| crystal | symmetry | case | theory | V/N [Å³ per atom] | measured |
|---|---|---|---|---|---|
| HfZr3O8 | P-4m2 | +1.5% biaxial strain in the (001) plane | PBE | 11.7 | - |
| As4 Dy4 Ni2 Zr5 | P4/mbm | - | PBE | 20.8 | - |
| cubic LaAlO3 | Pm-3m | - | PET-MAD-S 1.6 (machine-learned potential) | 10.8 | volume = 11.08 Å³/atom (diffraction) |
| N3 Ti2 Zr1 | Immm | -1% (001) biaxial strain | r2SCAN | 10.3 | - |
| As1 In3 N2 | P3m1 | - | PBEsol | 19.6 | - |
| Al1 Ga1 In1 Sb3 | Cm | - | PBE+D3 | 31.8 | - |
| Ga1 N1 | P$\bar{6}$m2 | - | r2SCAN | 10.0 | Ga1 N1 (P63mc): volume = 11.52 Å³/atom (diffraction) |
| Gd1 O9 Ta3 | P2$_1$/m | - | PBE+U | 12.9 | - |